| compound | space group | system | experimental value | theory | result |
|---|---|---|---|---|---|
| AlBIn₂Sb₄ | Pmm2 | Be substitutional on B, 1 in 4 | - | r²SCAN | a 4.309 Å; lattice parameter b 8.662 Å; c-axis length 6.254 Å; mean dopant-site bond length (CN = 4) 2.536 Å; volumetric strain based on volume per atom 0.722 % |
| FePt₅ intermetallic | P6̄2m | - | - | r²SCAN | a 4.793 Å; c-axis length 4.518 Å |
| SiN | Pnnm | - | SiN (phase not stated): density = 3.17 g/cm³ (silicocyanogen, (Si2N2)x) | HSE06 | a 4.780 Å; lattice parameter b 7.220 Å; c-axis length 2.879 Å; calculated density 2.814 g/cc; average nearest-neighbor distance 1.735 Å; average distance between N and its 3 nearest neighbours 1.738 Å |
| mercury zinc telluride Hg₃Zn₄Te₇ | Cm | Al substitutional on Zn (site 1 of 4), 1 in 12 | - | r²SCAN | a 7.711 Å; lattice parameter b 4.495 Å; c-axis length 25.75 Å; mean dopant-site bond length (CN = 4) 2.685 Å; volumetric strain based on volume per atom 1.026 % |
| PtAg₃ intermetallic | P6̄m2 | - | - | r²SCAN | a 2.827 Å; c-axis length 9.581 Å |
| V5S8 | C2/m | I substituting for S (site 2 of 3), 1 in 16 | - | r²SCAN | a 11.43 Å; lattice parameter b 6.936 Å; c-axis length 8.148 Å; mean dopant-site bond length (CN = 3) 2.745 Å; volumetric strain based on volume per atom 6.445 % |
| vanadium tantalum carbide VTaC₂ | P3 | - | - | r²SCAN | a 5.180 Å; c-axis length 5.808 Å |
| C₃Cu₂S₃ | P1̄ | Ge substitutional on C (site 3 of 3), 1 in 12 | - | r²SCAN | a 3.961 Å; lattice parameter b 8.231 Å; c-axis length 8.300 Å; mean dopant-site bond length (CN = 2) 1.854 Å; volumetric strain based on volume per atom 3.638 % |
| ScVAu4 | P4/mmm | - | - | r²SCAN | a 3.481 Å; c-axis length 8.653 Å; calculated density 14.00 g/cc; average nearest-neighbor distance 2.817 Å; shortest interatomic distance d_min 2.754 Å |
| C₄Ge₃Si₅Sn₂ | P1 | - | - | r²SCAN | a 3.490 Å; lattice parameter b 6.178 Å; c-axis length 10.83 Å |
| CeCu2In | Fm-3m | - | a = 6.791 Å (diffraction) | PBEsol | a 6.635 Å; calculated density 8.686 g/cc; average nearest-neighbor distance 2.873 Å; shortest interatomic distance d_min 2.873 Å |
| tantalum rhenium silicide TaReSi | P31m | - | - | r²SCAN | a 6.830 Å; c-axis length 3.283 Å |
| PtAu₂Cu₄ intermetallic | I4/mmm | - | - | r²SCAN | a 5.455 Å; c-axis length 7.144 Å |
| praseodymium zinc phosphide PrZn₃P₃ | P6₃/mmc | Au substitutional on Zn (3-fold site), 1 in 18 | - | PBEsol | a 3.985 Å; c-axis length 19.52 Å; mean dopant-site bond length (CN = 3) 2.354 Å; volumetric strain based on volume per atom 0.320 % |
| cadmium mercury selenide Cd₅HgSe₆ | P31m | - | - | PBEsol | a 7.471 Å; c-axis length 7.046 Å |
| CZSiS (Cu₂ZnSiS₄) | Pmn2₁ | Cr substitutional on Si, 1 in 4 | - | HSE06 | a 7.389 Å; lattice parameter b 6.475 Å; c-axis length 6.158 Å; mean dopant-site bond length (CN = 4) 2.211 Å; volumetric strain based on volume per atom 0.488 % |